HgBi<sub>2</sub> in P-3m1, no. 164, (10-10) surface plane, 3.9 Å thin film / DFT-HSE06 / computed band gap 0.00 eV
Bi<sub>2</sub>In<sub>2</sub>Sb<sub>2</sub>Te<sub>9</sub> in C2/m, no. 12 / r²SCAN+D3(BJ) / mean spacing of the layers 10.31 Å
LaCuSe<sub>2</sub> in P2<sub>1</sub>/c, no. 14 / DFT-r2SCAN / lattice constant a 6.852 Å / lattice constant b 7.594 Å / lattice constant c 7.244 Å; vs measured: a = 6.814, b = 7.582, c = 7.205 Å (153 K, X-ray diffraction, on the paper's own axes)
CuMnSeTe in Cm, neutral Se vacancy, 32-atom cell, from the pure elements / SOGGA (remark: doubtful: it includes the strain energy of another functional's geometry) / formation energy 2.90 eV